First-principles data

Al2YLa [P4/mmm] / vdW-DF-cx / density of states N(E) averaged over approximately EF ± 0.2 eV 0.404 states/eV per atom / mean carrier speed at the Fermi energy 4.611 10⁵ m/s
cadmium telluride [Pm-3m] / TPSS / optical reflectance for 589 nm light 57.71 % / 589 nm refractive index 1.959 / extinction coefficient k at 589 nm 3.126 / 193 nm refractive index 0.857 / extinction coefficient k at 193 nm 2.193 [experiment: CdTe (F-43m): refractive index 2.67 (infrared)]
MoFe2 [P63/mmc], biaxial ε∥ = -0.75%, (11-20) plane / PBEsol / average volume per atom 11.6 A^3/atom
COSe [R3m], in the COS lattice / vdW-DF2 / computed smallest direct gap 3.641 eV
HgAl4As4Se [R3m] / PET-OMAD-S+D3(BJ) (machine-learned potential) / average volume per atom 23.1 A^3/atom
MnV2S2Se2 [C2/m], spins parallel / r2SCAN / computed energy gap 0.00 eV
Hf2Zr2Ge3 [C2/m], in the Zr2Ti2Ge3 lattice / r2SCAN / density of states N(E) averaged over approximately EF ± 0.2 eV 0.454 states/eV per atom
RbNaPb2P2 [P3m1] / r2SCAN / average volume per atom 30.2 A^3/atom
In6PdCa [P4/mmm] / PBEsol / average volume per atom 24.8 A^3/atom
CoNi4Ag3 [P4mm], +3% biaxial strain in the (100) plane / PBEsol / cell parameter along the c axis 7.487 Å / calculated density 9.841 g/cm3 / average nearest-neighbor distance 2.471 Å / shortest Ag–neighbor distance in the first coordination shell 2.585 Å / largest Ag–ligand distance in the first coordination shell 2.973 Å / (100) out-of-plane strain -3.813 %
LaSH [P-6m2] / PBEsol / electron effective mass 0.37 m₀
PtTiS4 [P2/m] / SOGGA (remark: doubtful: it includes the strain energy of another functional's geometry) / formation energy per atom -0.79 eV per atom
Co2BC3 [Fmmm] / PBEsol / density of states N(E) averaged over approximately EF ± 0.4 eV 0.683 states/eV per atom / Voigt–Reuss–Hill shear modulus 133.6 GPa / E_Hill 342.4 GPa / Poisson's ratio (Hill) 0.281 / aggregate compressional wave velocity VP 8.561 km s⁻¹ / polycrystalline transverse sound velocity 4.726 km s⁻¹
ZrBi2Ag2O4Se2 [I4/mmm], biaxial ε∥ = +0.75%, (001) plane / mBJ / electron effective mass 0.29 m₀
Y4SnWS2 [P2/m] / PBEsol (remark: doubtful: it relaxed to a cell whose proportions differ from the given one's by over 8%) / average volume per atom 22.7 A^3/atom
Si7Ge2Sn5 [R3m], -2.4% equibiaxial strain in (10-10), other strain components zero / PET-OMat-S (machine-learned potential) / E(ε) − E(0) 14.28 meV/atom / ⟨σ∥⟩ (tension positive) -3.815 GPa
AlCsTe2 [Immm], under an applied pressure of 6 GPa / HSE06 / computed smallest direct gap 2.358 eV
WMoC [Pca21], +1.6% uniaxial strain along [001] / vdW-DF2 / density of states N(E) averaged over approximately EF ± 0.4 eV 0.544 states/eV per atom
MgAg2SiSeTe3 [Cm] / r2SCAN / elastic Debye temperature θD 182.3 K
Zn2SrTe3 [P-3m1] / PBEsol / single-crystal elastic constant C33 90.50 GPa / single-crystal elastic constant C44 24.21 GPa / Poisson's ratio (Hill) 0.322 / aggregate compressional wave velocity VP 3.558 km s⁻¹ / polycrystalline transverse sound velocity 1.823 km s⁻¹ / elastic Debye temperature θD 203.1 K
Pb2CaTe3 [Immm] / HSE06 / average volume per atom 34.1 A^3/atom
Ru4CrV5 [P4/mmm] / PBEsol / average volume per atom 12.9 A^3/atom
Ge2Mg2STe3 [P4/mmm] / SevenNet-0 (machine-learned potential) (remark: without LO-TO splitting) / top zone-centre optical mode 244 cm-1
ScY3O6 [R-3] / WC (remark: doubtful) / hole effective mass (harmonic mean over directions) 1.449 m₀
SrAsP2 [P-1] / TASK / hole effective mass (harmonic mean over directions) 0.556 m₀
Ba4Hf3O10 [I4/mmm], -3% uniaxial strain along [001] / r2SCAN / average volume per atom 15.1 A^3/atom
Ru2NiAl3 [P4/mmm] / r2SCAN / calculated density 7.376 g/cm3 / average nearest-neighbor distance 2.543 Å / a-axis lattice constant 2.976 Å / cell parameter along the c axis 8.690 Å / average of the 8 shortest interatomic distances from the Ru site 2.561 Å
C10H12N2 [Cc], at 2 GPa / r2SCAN+D3(BJ) / a-axis lattice constant 4.656 Å / cell parameter along the c axis 9.748 Å / calculated density 1.424 g/cm3 / average nearest-neighbor distance 1.126 Å / shortest H–neighbor distance in the first coordination shell 1.041 Å / largest H–ligand distance in the first coordination shell 1.096 Å [experiment: C10H12N2 (Cc): a = 5.113, b = 16.402, c = 10.171 Å (single crystal, 100 K, single-crystal X-ray diffraction, on the paper's own axes)]
NiTiGe [P-62m], biaxial ε∥ = -0.8%, (10-10) plane / r2SCAN / density of states N(E) averaged over approximately EF ± 0.2 eV 0.579 states/eV per atom / E(ε) − E(0) 1.593 meV/atom / ⟨σ∥⟩ (tension positive) -2.286 GPa
Sn7In2 [P-31m] / PBEsol / formation energy per atom -0.01 eV per atom
Pd3V2 [I4/mmm] / MEAM (force field) (remark: without LO-TO splitting) / top zone-centre optical mode 266 cm-1
ordered Mg0.5Zn0.5S [P3m1] / PBEsol / a-axis lattice constant 3.893 Å / cell parameter along the c axis 6.364 Å / calculated density 3.058 g/cm3 / average nearest-neighbor distance 2.353 Å